Calculated properties

compound	symmetry	case	functional	remark	result	experiment
MoS2	-	freestanding sheet	PBE	-	electron affinity (EA) 4.27 eV	-
CrMoO6	P4mm, #99	-	PET-MAD-S 1.6 (machine-learned potential)	-	volume 13.7 Å³ per atom	-
Ba3TaTi2O9	P4/mmm, #123	at 3 GPa	PBE	-	DOS within ~0.4 eV of E_F 0.188 states/eV per atom	-
cubic perovskite SrTiO3	-	+0.8% isotropic strain within the (110) plane	rigid-ion Morse (force field)	-	wavenumber of the lowest-lying optical phonon at the Brillouin zone centre (negative if imaginary) 160.4 cm⁻¹	-
GaAs	-	-	LDA	-	volume 22.3 Å³ per atom	volume = 22.59 Å³/atom (diffraction)
Ni3B	Pnma, #62	ε = +2.4% along [010], all other strain components zero	r²SCAN	-	DOS within ~0.4 eV of E_F 0.856 states/eV per atom; elastic strain energy 5.395 meV per atom; uniaxial normal stress (compression negative) 7.663 GPa	-
GeSi6C7	R3m, #160	at 6 GPa	rev-vdW-DF2	-	DOS within ~0.4 eV of E_F 0.209 states/eV per atom	-
AgBiO2	R-3m	-	optB88-vdW	-	polycrystalline shear modulus in the Voigt-Reuss-Hill approximation 22.04 GPa; aggregate Young's modulus Y (VRH) 60.83 GPa; elastic stiffness constant C11 111.4 GPa; elastic stiffness constant C12 50.86 GPa; elastic stiffness constant C13 72.07 GPa	-
Pb2Zn2S3Te	P3m1, #156	-	PBE	-	mass density 5.496 g/cm3; average nearest-neighbor distance 2.613 Å; a 4.040 Å; c-axis lattice parameter 16.43 Å; mean distance between the lead site and the 4 closest atoms 2.994 Å	-
H2HfWO6	R-3, #148	-	PBE	-	m_h* (harmonic average over directions) 0.766 m_0	-
CoZnO2	P3m1, #156	under biaxial strain of -3% in the (0001) plane, other dimensions fixed	LDA	not the ground state	calculated band gap 0.00 eV	-
WS3	P4/ncc	-	PET-MAD-S 1.6 (machine-learned potential)	doubtful: it includes the strain energy of another functional's geometry	ΔH_f -0.29 eV/atom	-
Mn6PtNi5	P2/m	-1.2% biaxial strain in the (010) plane	PBE	-	longest center-to-vertex distance in the Pt coordination polyhedron 3.011 Å; strain perpendicular to the (010) plane 1.935 %	-
Co3Al5	Pm, #6	-	PBE	doubtful: it includes the strain energy of another functional's geometry	ΔH_f -0.30 eV/atom	-
NiSnO2Cl2	-	freestanding sheet	PBE	doubtful: the k-mesh, or the interpolation on it, may be too coarse	magnetic moment per atom 0.34 μB/atom	-
bcc Fe	Im-3m	-	PBE	doubtful	polycrystalline shear modulus in the Voigt-Reuss-Hill approximation 83.56 GPa; aggregate Young's modulus Y (VRH) 219.0 GPa; Poisson's ratio from the Hill-averaged bulk and shear moduli 0.311; polycrystalline longitudinal elastic wave velocity v_l 6.104 km s⁻¹; polycrystalline transverse sound velocity 3.199 km s⁻¹; θ_D^el 473.9 K	shear modulus = 82 GPa (α bcc), Young's modulus = 197 GPa (bcc), Poisson's ratio = 0.28 (α, 293 K), longitudinal speed of sound = 5.95 km/s (polycrystal, 295 K), transverse speed of sound = 3.24 km/s (α, 298 K), Debye temperature = 470 K (compiled low-temperature limit)
Sr2HfNbO6	P4/mmm	+2.25% uniaxial strain along [110]	PBE	-	DOS within ~0.2 eV of E_F 0.253 states/eV per atom; elastic strain energy 6.086 meV per atom; uniaxial normal stress (compression negative) 5.883 GPa	-
BaAu5	P6/mmm, #191	-	LDA	-	a 5.676 Å; c-axis lattice parameter 4.467 Å; mass density 14.95 g/cm3; average nearest-neighbor distance 2.854 Å	a = 5.69, c = 4.542 Å (diffraction)
HfSnO4	P-4m2, #115	-	PBE	-	wavenumber of the lowest-lying optical phonon at the Brillouin zone centre (negative if imaginary) 40.97 cm⁻¹; average high-frequency dielectric constant 5.259; isotropically averaged refractive index n(λ → ∞) 2.293	-
Rb4Br3Cl	Im-3m, #229	-	r2SCAN+D4	-	static k value 7.4	RbCl0.25Br0.75 (alloy, Fm-3m): static permittivity = 5.08 (single crystal, 298 K)
PtIn4	Im-3m	-	SevenNet-0 (machine-learned potential)	-	wavenumber of the lowest-lying optical phonon at the Brillouin zone centre (negative if imaginary) -29.45 cm⁻¹	-
HfZrNbN3	P-3m1	+3% biaxial strain in the (0001) plane	PBEsol	-	a 3.263 Å; c-axis lattice parameter 15.06 Å; mass density 9.675 g/cm3; average nearest-neighbor distance 2.247 Å; d_min(N–first shell) 2.231 Å; longest center-to-vertex distance in the N coordination polyhedron 2.310 Å	-
HfWTi3C5	R3m, #160	-	PET-OMat-S (machine-learned potential)	-	volume 10.7 Å³ per atom	-
wurtzite BP	-	at 2.5 GPa	WC	-	calculated band gap 0.95 eV	BP (F-43m) at ambient pressure: band gap = 2.0 eV (300 K)